Simulation summary

Compound; Symmetry; Case; experimental value; Functional; Remark; Result
MgGa2Ge; P4/mmm; -; -; WC; -; lowest q = 0 optical phonon frequency ν_opt (minus sign if imaginary) 71.03 cm-1
SiTe2; I-42d; -1.6% [001] uniaxial strain; -; r2SCAN meta-GGA; -; "lowest q = 0 optical phonon frequency ν_opt (minus sign if imaginary) 47.20 cm-1; lattice thermal conductivity at room temperature, averaged over x, y and z 3.104 W m⁻¹ K⁻¹; lattice contribution to the thermal conductivity normal to the c axis at room temperature 2.908 W m⁻¹ K⁻¹; lattice contribution to the c-axis thermal conductivity at room temperature 3.495 W m⁻¹ K⁻¹; isotopically pure lattice thermal conductivity κ_pure at room temperature, averaged over x, y and z 3.215 W m⁻¹ K⁻¹"
Li2Zn2AsP; Cm; under uniaxial strain of +2.4% in the [100] direction, other dimensions fixed; -; DFT (PBEsol); -; lowest q = 0 optical phonon frequency ν_opt (minus sign if imaginary) 83.87 cm-1
black phosphorus (P); -; -0.75% [100] uniaxial strain; -; DFT-LDA; -; lowest q = 0 optical phonon frequency ν_opt (minus sign if imaginary) 109.5 cm-1
Si2SnGe; Cc; +1% uniaxial strain along [001]; -; HSE06 hybrid DFT; -; lowest q = 0 optical phonon frequency ν_opt (minus sign if imaginary) 80.38 cm-1
BeZn2S2Se; I-4m2; -; -; PET-OMAD-S+D3(BJ) (machine-learned potential); -; lowest q = 0 optical phonon frequency ν_opt (minus sign if imaginary) 68.49 cm-1
RbMgH2F; P4/mmm; +2.25% [110] uniaxial strain; -; DFT (PBEsol); -; "lowest q = 0 optical phonon frequency ν_opt (minus sign if imaginary) 143.4 cm-1; ε_∞ (isotropic average) 3.116; long-wavelength index of refraction (isotropic average) 1.765"
r-BN; -; -; -; rev-vdW-DF2; -; lowest q = 0 optical phonon frequency ν_opt (minus sign if imaginary) 741.3 cm-1
TaNb3Mo4; Pmmm; under uniaxial strain of +1.6% in the [010] direction, other dimensions fixed; -; HSE06 hybrid DFT; -; lowest q = 0 optical phonon frequency ν_opt (minus sign if imaginary) 92.33 cm-1
Cd2SiO4; I-42m; -; Cd2SiO4 (Fddd): size of the birefringence = 0.014 (at 589 nm); DFT (PBEsol); -; "lowest q = 0 optical phonon frequency ν_opt (minus sign if imaginary) 89.20 cm-1; ε_∞ (isotropic average) 3.439; long-wavelength index of refraction (isotropic average) 1.854; birefringence (n_e − n_o) -0.042"
ZnTlAlSe3Te; P1; -1.5% biaxial strain in the (001) plane; -; PET-MAD-S 1.6 (machine-learned potential); -; lowest q = 0 optical phonon frequency ν_opt (minus sign if imaginary) 56.81 cm-1
RhPb2; I4/mcm; -; -; PET-OMAD-S (machine-learned potential); -; lowest q = 0 optical phonon frequency ν_opt (minus sign if imaginary) 62.68 cm-1
Sr3Ag2Mg2P4; P-3m1; (10-10) biaxial strain, ε = +2%; -; PET-OMAD-S (machine-learned potential); -; lowest q = 0 optical phonon frequency ν_opt (minus sign if imaginary) 51.58 cm-1
AgCNS; R3m; +1.5% [1-100] uniaxial strain; -; DFT (PBEsol); -; "lowest q = 0 optical phonon frequency ν_opt (minus sign if imaginary) 66.39 cm-1; ε_∞ (isotropic average) 3.794; long-wavelength index of refraction (isotropic average) 1.948"
KNaNb2O6; R3m; -; "KNaNb2O6 (alloy, Amm2): electronic permittivity = 4.8 (99% dense, 295 K, oscillator fit to infrared reflectivity and THz spectra); Na0.5K0.5NbO3 (alloy, Amm2): refractive index = 2.247 (film, at 670 nm, in the basal plane, 298 K, waveguide refractometry)"; r2SCAN meta-GGA; -; "lowest q = 0 optical phonon frequency ν_opt (minus sign if imaginary) -40.80 cm-1; ε_∞ (isotropic average) 4.829; long-wavelength index of refraction (isotropic average) 2.197; birefringence (n_e − n_o) -0.094"
Sr2FeO2F2; I4/mmm; -3.6% [110] uniaxial strain; -; DFT (PBEsol); doubtful; lowest q = 0 optical phonon frequency ν_opt (minus sign if imaginary) 120.6 cm-1
cubic CsCdCl3; Pm-3m; ε_biax = +4.5% in the (001) plane, all other strains zero; -; SevenNet-0+D3(BJ) (machine-learned potential); -; lowest q = 0 optical phonon frequency ν_opt (minus sign if imaginary) 17.48 cm-1
Pb2ZnSSe2; P-3m1; -; -; DFT (PBEsol); -; lowest q = 0 optical phonon frequency ν_opt (minus sign if imaginary) 36.28 cm-1
Fe3Ge; Pm-3n; -; -; r2SCAN meta-GGA; -; lowest q = 0 optical phonon frequency ν_opt (minus sign if imaginary) 106.3 cm-1
Ag3VTe4; P-43m; -; -; DFT (PBEsol); -; "lowest q = 0 optical phonon frequency ν_opt (minus sign if imaginary) 35.67 cm-1; birefringence (n_e − n_o) 0.000"
Ba4PbO5; I4; (001) biaxial strain, ε = +2%; -; r2SCAN meta-GGA; -; "lowest q = 0 optical phonon frequency ν_opt (minus sign if imaginary) -90.73 cm-1; ε_∞ (isotropic average) 4.481; long-wavelength index of refraction (isotropic average) 2.117; birefringence (n_e − n_o) -0.042"
BaTiNb2O8; P-3m1; -3% [11-20] uniaxial strain; -; r2SCAN meta-GGA; -; "lowest q = 0 optical phonon frequency ν_opt (minus sign if imaginary) -29.12 cm-1; ε_∞ (isotropic average) 3.903; long-wavelength index of refraction (isotropic average) 1.976"
MnCr2SnO6; R3; -; -; r2SCAN meta-GGA; -; lowest q = 0 optical phonon frequency ν_opt (minus sign if imaginary) 164.4 cm-1
NaCeS2; R-3m; -; -; r2SCAN meta-GGA; -; lowest q = 0 optical phonon frequency ν_opt (minus sign if imaginary) 113.9 cm-1